DFT results

1. NdSCl in P4/nmm: HSE largest spin moment on one atom 2.849 μB
2. hcp Co in P63/mmc, spins up-up-down-down: GGA-PBEsol largest spin moment on one atom 1.356 μB, energy relative to the parallel start 114.4 meV per Co atom; vs experimental value: Co (P63/mmc): ordered moment 1.72 μB (for Co, 0 K, neutron diffraction)
3. Mn$_2$SrBa$_3$O$_6$ in C2, at the lattice parameters of Ba$_3$SrCu$_2$O$_6$: HSE largest spin moment on one atom 3.869 μB
4. MnMg$_4$Se$_4$Te in I-4: TM largest spin moment on one atom 4.346 μB
5. Ru2FeAl in Fm-3m, spins up-up-down-down: r²SCAN largest spin moment on one atom 3.067 μB
6. MnCuKCl$_6$ in P312: PBEsol+SOC largest spin moment on one atom 3.636 μB, largest orbital moment on one atom, in size 0.052 μB
7. BaYb2NiO5 in Immm, +1.5% uniaxial strain along [001]: HSE (remark: 4f moments left out) largest spin moment on one atom 1.702 μB, energy relative to the unstrained cell 1.836 meV/atom, uniaxial stress, positive in tension 3.016 GPa
8. Mn2O3 in Ia-3: MN15-L largest spin moment on one atom 4.201 μB; vs experimental value: Mn2O3 (Pbca): ordered moment 3.5 μB (for Mn, 2 K, neutron powder diffraction)
9. VWTa$_2$Te$_8$ in P3m1: rev-vdW-DF2 largest spin moment on one atom 0.885 μB
10. V$_4$Co$_3$CaO$_{12}$ in Im-3: GGA-PBEsol largest spin moment on one atom 1.351 μB
11. Fe$_2$CuInS$_4$ in I-42m: HSE largest spin moment on one atom 3.349 μB
12. Ga$_2$MnSbO$_8$ in Cmmm, external pressure of 10 GPa: HSEsol largest spin moment on one atom 2.554 μB
13. PtCo$_4$Mn$_3$ in P-4m2, +4.5% shear, axes [100] and [001]: GGA-PBEsol (remark: doubtful: a reported test of magnetic order or of stability may not show what is said of it) largest spin moment on one atom 2.830 μB
14. Cu$_2$As$_2$O$_7$ in C2/m, +1.6% uniaxial strain parallel to [001]: r²SCAN largest spin moment on one atom 0.704 μB, energy relative to the unstrained cell 0.601 meV/atom, uniaxial stress, positive in tension 1.177 GPa
15. FeCaOTe in P2$_1$/m, (001) in-plane biaxial strain of -2%: GGA-PBEsol largest spin moment on one atom 3.089 μB, energy relative to the unstrained cell 7.286 meV/atom, mean in-plane stress, positive in tension -3.038 GPa
16. V$_2$MgO$_5$ in Cmcm: LAK largest spin moment on one atom 1.032 μB
17. VPSe in Immm: HSE largest spin moment on one atom 1.181 μB
18. NiTeMoO$_6$ in P2$_1$2$_1$2: rVV10 (remark: not the ground state) largest spin moment on one atom 1.592 μB
19. Mn$_3$CrTa$_2$ in R-3m, 120° spin structure: LDA largest spin moment on one atom 0.000 μB
20. Mn$_2$Te in Cmcm: HISS (remark: not the ground state) largest spin moment on one atom 3.961 μB
21. RhNiKCl$_6$ in P-31c: rMGGAC largest spin moment on one atom 1.656 μB
22. H$_4$MnAs$_3$NS$_6$ in R3, (0001) in-plane biaxial strain of +2.25%: GGA-PBEsol largest spin moment on one atom 4.191 μB, energy relative to the unstrained cell 3.741 meV/atom, mean in-plane stress, positive in tension 1.494 GPa
23. MnLiAs in P4/nmm, +1% biaxial strain parallel to (100), zero out-of-plane strain: GGA-PBEsol largest spin moment on one atom 3.477 μB, energy relative to the unstrained cell 1.108 meV/atom, mean in-plane stress, positive in tension 1.217 GPa; vs experimental value: MnLiAs (P4/nmm): ordered moment 3.72 μB (for Mn, at 1.6 K, by neutron diffraction, on a powder)
24. Ba3Ni2O6 in I4/mmm: HSE largest spin moment on one atom 1.245 μB
25. BiNdSbO$_4$Br in I4/mmm, at the lattice parameters of NdBiSbO$_4$I: v2-sregTM largest spin moment on one atom 2.765 μB
26. CrTi<sub>2</sub>SiC<sub>4</sub> in P3m1, constrained to the WTi<sub>2</sub>SiC<sub>4</sub> lattice: HSE largest spin moment on one atom 2.420 μB
27. V$_5$MgO$_{12}$ in C2, +1% uniaxial strain parallel to [100]: r2SCAN+rVV10 largest spin moment on one atom 2.028 μB
28. CrBiO3 in Pm-3m: HSE (remark: not the ground state) largest spin moment on one atom 2.507 μB; vs experimental value: CrBiO3 (monoclinic distorted perovskite, C2/c): ordered moment 2.55 μB (powder, for Cr, neutron diffraction)
29. Sn$_4$VTe$_{10}$ in P-3m1, -2% uniaxial strain parallel to [11-20]: HISS largest spin moment on one atom 2.270 μB
30. CsScMnI6 in P312, +3% biaxial strain in the (0001) plane: HSE largest spin moment on one atom 4.527 μB
31. CoB$_2$O$_4$ in C2/c, 90° spin-spiral state: LDA largest spin moment on one atom 2.481 μB, energy relative to the parallel start 124.6 meV per Co atom
32. MnCdTe$_2$ in R3m: PBEsol+U (remark: not the ground state) largest spin moment on one atom 4.512 μB